Simulation summary

* trigonal WIn8SSe6 (space group P3m1, no. 156): rev-vdW-DF2 near-Fermi-level density of states (DOS, window half-width ≈ 0.4 eV) 0.265 states/eV per atom
* orthorhombic NiPdSi2 (space group Pmn2_1, no. 31), ε_biax = -1% in the (100) plane: vdW-DF-C09 near-Fermi-level density of states (DOS, window half-width ≈ 0.2 eV) 0.251 states/eV per atom
* orthorhombic TaYO4 (space group Imm2, no. 44): PBE theoretical VBM–CBM gap 4.45 eV; vs lab value: TaYO4 (phase not stated): optical gap = 5.0 eV (luminescence excitation spectrum)
* BiSbSe3, sheet: HSE06@PBE theoretical direct gap Eg,dir 1.310 eV
* fluorite-type SiO2 (space group Fm-3m, no. 225): BLYP ΔHf -1.46 eV per atom; vs lab value: SiO2 (phase not stated): formation enthalpy = -217.7 kcal/mol (298 K, crystalline)
* orthorhombic RuSrO3 (space group Imma, no. 74), at 5 GPa: r²SCAN+rVV10 magnetization M 0.40 μ_B/atom; vs lab value: RuSrO3 (orthorhombic distorted perovskite (GdFeO3 type), Pnma) at ambient pressure: saturation moment per atom = 0.28 μB (high-field magnetization)
* monoclinic NbVO4 (space group Pc, no. 7), ε_biax = +1.6% in the (001) plane: PBE magnetization M 0.33 μ_B/atom
* AuAg2In3 (space group Fmm2): MACE-MPA-0 (machine-learned potential) mean atomic volume 22.0 Å³/atom